First-principles data

Na3AgU2Te6 (space group C2/m) was studied in r2SCAN+rVV10, where its energy offset ΔE to the next same-spin valence band equals 0.00 eV.
Within r2SCAN+rVV10, Nb3CrTe6 (space group No. 182) is found to have a site-resolved magnetic moment (Cr) of 3.34 μ_B.
Within r2SCAN+rVV10, LiOH (space group No. 129) is found to have a splitting of the top two valence bands of 0.00 eV.
Within DFT-r2SCAN, CrTiSe3 (space group P21/m) is found to have a cell volume per atom of 21 Å³/atom.
GaZn3Ir2Ca2 (space group No. 8) was studied in DFT-r2SCAN, where its elastic constant C44 equals 52.9 GPa, its elastic constant C55 equals 23.0 GPa, its elastic constant C66 equals 24.8 GPa, its elastic constant C15 equals -2.8 GPa, its elastic constant C25 equals -0.3 GPa and its elastic constant C35 equals -1.8 GPa.
Within r2SCAN+rVV10 shifted to the HSE06 gap, CaWO4·2H2O (space group No. 15) is found to have a direct optical absorption onset E_onset at 1 μm⁻¹ of 6.83 eV, a theoretical absorption edge offset above Eg of 0.08 eV, a direct optical absorption onset E_onset at 10 μm⁻¹ of 6.98 eV, a coefficient of direct absorption for 589 nm light of 0.00 per μm and a limiting efficiency of a 0.5-micrometre-thick solar cell based on the direct absorption spectrum of 0.0 %.
Ga3Rh2Mg3 (space group No. 63) was studied in DFT-r2SCAN, where its Re εr at 633 nm wavelength equals -2.9 and its imaginary dielectric function ε2(633 nm) equals 14.
H5BNCl (space group No. 36) was studied in r2SCAN+rVV10, where its cell volume per atom equals 10 Å³/atom. Experimentally, it has a volume of 10.29 Å³/atom (150 K, diffraction).
CsKAuP (space group P21/m) was studied in r2SCAN+rVV10, where its heat of formation equals -0.6 eV per atom.
Al2ZnCo3 (space group No. 123) was studied in DFT-r2SCAN, where its Fermi-level density of states equals 0.32 per eV per atom.
Within DFT-r2SCAN, VTiBa2S6 (space group No. 164) is found to have a hole eff. mass (ab plane) of 2.0 m₀ and an effective hole mass along the crystallographic c axis of 0.62 m₀.
Within r2SCAN+U, MnZr(AsO4)2 (space group I-4m2) is found to have an elastic constant C11 of 260 GPa, an elastic constant C12 of 63.6 GPa, an elastic constant C13 of 117 GPa, an elastic constant C33 of 367 GPa, an elastic constant C44 of 71.7 GPa and an elastic constant C66 of 31.6 GPa.
Within r2SCAN+rVV10, TaRbTe3 (space group No. 194) is found to have an orbital-resolved DOS at EF for Ta 5d (eV⁻¹ per Ta atom) of 0.13, an orbital-resolved DOS at EF for Te 5s (eV⁻¹ per Te atom) of 0.002 and an orbital-resolved DOS at EF for Te 5p (eV⁻¹ per Te atom) of 0.58.
Within DFT-HSE06, NbAgF6 (space group No. 132) is found to have a theoretical Eg of 4.7 eV.
Ca2RhO4 (space group Cmmm) was studied in DFT-r2SCAN, where its cell volume per atom equals 14 Å³/atom.
Within DFT-HSE06, Bi2FeTiO6 (space group C2/c) is found to have a theoretical direct band gap of 2.09 eV and a theoretical band gap including spin-orbit coupling of 1.80 eV.
V2ZrB4 (space group No. 71) was studied in DFT-r2SCAN, where its average Bader volume per Zr atom equals 10.8 Å^3, its average Bader volume per V atom equals 9.6 Å^3 and its average Bader volume per B atom equals 9.4 Å^3.
Within DFT-r2SCAN, Re2P5 (space group No. 2) is found to have an electron effective mass at 6° from the a axis of 1.4 m₀, an electron effective mass me* at 23° to [11−1] of 2.0 m₀ and an electron effective mass me* at 15° to [011] of 11 m₀.
PtF5 (space group No. 14) was studied in r2SCAN+rVV10, where its theoretical band gap including spin-orbit coupling equals 0.00 eV.
Na6O(PO4)Br (space group F-43m) was studied in DFT-r2SCAN, where its electron band mass equals 0.45 m₀.
Within DFT-r2SCAN, Ag5PmBa2S6 (space group No. 12) (remark: 4f levels left out) is found to have an E_above_hull of 0.0 meV per atom and a volumetric mass density of 5.78 g/cc.
NiDy2BaO5 (space group No. 71) was studied in r2SCAN+U, where its heat of formation equals -3.2 eV per atom.
Within DFT-r2SCAN, LuRuGa2 (space group P21/m) is found to have a ρ × λ (worst axis) of 23.9 ×10⁻¹⁶ Ω m².
Within DFT-r2SCAN, IrTa7 (space group No. 200) is found to have a Ta 5d PDOS per atom integrated over occupied states of 4.0, an occupied Ta 5d band center relative to the Fermi level of -2.14 eV, an Ir 5d PDOS per atom integrated over occupied states of 7.8 and an occupied Ir 5d band center relative to the Fermi level of -3.36 eV.